Simulation summary

## monoclinic ZrTiSiGe (space group Pm, #6)
GGA-PBEsol results
electronic DOS in a window of about ±0.4 eV centered on the Fermi energy: 0.375 states/eV per atom

## CoNiPtCu3 (space group P3m1), 2 + 2 superlattice
GGA-PBEsol results
remark: doubtful
electronic DOS in a window of about ±0.4 eV centered on the Fermi energy: 0.802 states/eV per atom
spin polarization ratio near the Fermi energy: -47.71 %

## Zr2PdPtSi4 (space group Pm), 1 + 1 superlattice
GGA-PBE results
electronic DOS in a window of about ±0.4 eV centered on the Fermi energy: 0.325 states/eV per atom

## FeRuCo2Ni2 (space group Pm), 1 + 1 superlattice
DFT-LDA results
electronic DOS in a window of about ±0.4 eV centered on the Fermi energy: 1.476 states/eV per atom
spin polarization ratio near the Fermi energy: -21.28 %
largest local magnetic moment (spin contribution): 2.269 Bohr magnetons

## TiRuNiAl (space group P4mm)
r²SCAN results
electronic DOS in a window of about ±0.4 eV centered on the Fermi energy: 0.409 states/eV per atom

## Cu (space group Fm-3m)
LDA (VWN) results
electronic DOS in a window of about ±0.4 eV centered on the Fermi energy: 0.307 states/eV per atom

## TaVCN (space group P3m1)
GGA-PBE results
electronic DOS in a window of about ±0.4 eV centered on the Fermi energy: 0.620 states/eV per atom

## PdPtSi2 (space group P21/m), 1 + 1 superlattice
r²SCAN results
electronic DOS in a window of about ±0.4 eV centered on the Fermi energy: 0.230 states/eV per atom

## monoclinic Y2Al2SiGe (space group C2/m, #12), 2/2 superlattice
PW91 results
electronic DOS in a window of about ±0.4 eV centered on the Fermi energy: 0.304 states/eV per atom

## Li (space group Fm-3m)
DFT-LDA results
electronic DOS in a window of about ±0.4 eV centered on the Fermi energy: 0.482 states/eV per atom
direction-averaged ω_p: 6.601 eV
(ρλ)_avg over directions: 9.363 10⁻¹⁶ Ω m²
experiment: Li (Im-3m): plasma energy 6.4 eV (Drude fit to optical data)

## hexagonal MoWRu4Co2 (space group P-6m2, #187), 2/2 superlattice
GGA-PBE results
electronic DOS in a window of about ±0.4 eV centered on the Fermi energy: 1.175 states/eV per atom
spin polarization ratio near the Fermi energy: -5.75 %
largest local magnetic moment (spin contribution): 1.368 Bohr magnetons

## cubic Mo6IrPt (space group Pm-3, #200), 1/1 superlattice
GGA-PBEsol results
electronic DOS in a window of about ±0.4 eV centered on the Fermi energy: 1.114 states/eV per atom